According to r²SCAN+rVV10, a P interstitial defect in ordered Mg$_{0.25}$Cd$_{0.75}$Te in Amm2, no. 38 has a binding energy of one added P atom of -2.45 eV, a volume that one added P atom takes up of 19.7 Å³ and a change of the cell's net moment with one P atom added of 1 μB.
According to r2SCAN meta-GGA, UV$_2$O$_6$ in P$\bar{3}$1m, no. 162 has a largest atomic moment of 1.13 μB, a magnetisation of 0.45 T and a lead of parallel spins over the best other order of 6 meV per magnetic atom.
According to r2SCAN meta-GGA, Y$_2$MgGe$_2$ in P4/mbm, no. 127 has a net magnetic moment of 0.00 μB per atom.
According to HSE06 (on a learned potential's structures, which DFT didn't relax again where its forces were small, with any size correction from that potential's own relaxations, and in HSE06's lattice), cubic BaTiO3 in Pm-3m has a migration barrier for interstitial H in all three directions, by HSE06 of 0.399 eV.
According to r2SCAN meta-GGA, a (110)-oriented Ni$_2$HfGe surface in Fm$\bar{3}$m, no. 225 (no spin) has a surface energy of 1.62 J/m².
At the r2SCAN meta-GGA level, the (021) surface of AgNiPd2O6 in Cmmm shows a surface energy of 1.15 J/m².
According to HSE06 hybrid DFT, Ga5P3Te3 in Pmm2 has a formation energy of -0.43 eV per atom.
At the r2SCAN meta-GGA level, a dilute As solute in Co10GaB3 in Fm-3m shows a heat of solution of As of -0.24 eV, a heat of solution of As at saturation of 0.29 eV and a change of volume by one atom of As of -0.8 Å³.
According to G0W0@r²SCAN, wurtzite InP in P63mc has a computed band gap by G0W0 of 1.53 eV. As measured, InP (P63mc) has a band gap of 1.42 eV (nanostructure, 300 K, photoluminescence).
At the r²SCAN+rVV10 level, KTaO3 in Pm-3m shows a shear modulus of 137 GPa and a Young's modulus of 339 GPa. As measured, it has a shear modulus of 124 GPa and a Young's modulus of 316 GPa.
According to r²SCAN+rVV10, a neutral La vacancy in NaLaSe$_2$ in R$\bar{3}$m, no. 166 has a change of the net moment by a vacancy of 1 μB.
According to r2SCAN meta-GGA, a (103)-oriented BaAg$_2$Sn$_2$ surface in I4/mmm, no. 139 (remark: on (103), next to Ag, Ba and Sn) has a barrier to splitting adsorbed N2 in r2SCAN of 3.61 eV, a barrier to splitting gaseous N2 in r2SCAN of 3.44 eV, an energy of N2's fragments side by side in r2SCAN of 2.70 eV and a transition-state energy for splitting N2 in r2SCAN of 3.438 eV.
At the HSE06 hybrid DFT level, NaTbO$_2$ in I4$_1$/amd, no. 141 (remark: 4f levels left out) shows a computed least direct gap of 5.65 eV.
At the r2SCAN meta-GGA level, a Cu interstitial defect in distorted-rutile NbO$_2$ in I4$_1$/a, no. 88 (remark: may include the filling of a band) shows a binding energy of one added Cu atom of -2.91 eV.
According to r2SCAN meta-GGA, the (-111) surface of Zn15OsO16 in P1 has a surface energy of 0.98 J/m².
At the DFT (PBEsol) level, a (010)-oriented Lu$_2$NiIn$_2$Sn$_4$ surface in Cmmm, no. 65 (no spin) shows a surface energy of 0.89 J/m².
According to r²SCAN+rVV10, without spin-orbit coupling, averaged at 300 K, over all directions, NiVF$_6$ in R$\bar{3}$, no. 148 has a mean hole mass of 28.39 mₑ.
According to r2SCAN meta-GGA, a (311)-oriented Y$_6$In$_2$N surface in Fm$\bar{3}$m, no. 225 has a surface energy of 1.16 J/m².
According to r2SCAN meta-GGA, a (010)-oriented Dy$_2$Au$_3$Ga$_5$ surface in Cmc2$_1$, no. 36 has a work function of 4.49 eV.
According to r2SCAN meta-GGA, PtAg$_2$ in P$\bar{3}$m1, no. 164 has a bulk modulus of 154 GPa.
At the r2SCAN meta-GGA level, a neutral N vacancy in ScTaN2 in P63/mmc (N-rich) shows a formation energy of 4.58 eV.
According to r2SCAN meta-GGA, purple bronze TlMo$_6$O$_{17}$ has a net magnetic moment of 0.00 μB per atom.
At the RPA, on RPBE's structures level, a (0001)-oriented LaRh$_3$Ga$_2$ surface in P6/mmm, no. 191 (sites: 2) shows an adsorption energy of CO in the RPA of -1.58 eV.
At the HSE06 hybrid DFT level, Sn$_4$OF$_6$ in P2$_1$2$_1$2$_1$, no. 19 shows a net magnetic moment of 0.00 μB per atom.
At the r²SCAN+rVV10 level, the (100) surface of Gd(SH)S in P21/c shows a surface energy of 0.44 J/m².
According to r2SCAN meta-GGA, spinel Y$_2$CdS$_4$ has a volume of 25.4 Å³ per atom.
At the HSE06 hybrid DFT level, Tl$_2$CN$_2$ in P$\bar{1}$, no. 2 shows a computed band gap of 2.11 eV.
At the RPBE level, a (100)-oriented Ca$_2$Pt$_9$Ge$_3$ surface in C2/c, no. 15 (remark: on (100), with the saddle 1.21 eV below the gas) shows a barrier to splitting gaseous O2 in RPBE of 0.00 eV.
According to the study of doping limits (r²SCAN, against HSE06's band edges), perovskite SrGeO$_3$ has a n-type doping limit below the conduction-band bottom of -1.67 eV and a p-type doping limit above the valence-band top of 0.94 eV.
At the r2SCAN meta-GGA level, Hf2Zr2C3 in P4/mmm shows a formation energy of -0.82 eV per atom.
At the r²SCAN+rVV10 level, CsAsBr$_4$ in C2/m, no. 12 shows a volume of 35.2 Å³ per atom.
At the RPBE level, a (11$\bar{2}$0)-oriented Gd$_2$In surface in P6$_3$/mmc, no. 194 shows an adsorption energy of CH3 by RPBE of 0.10 eV.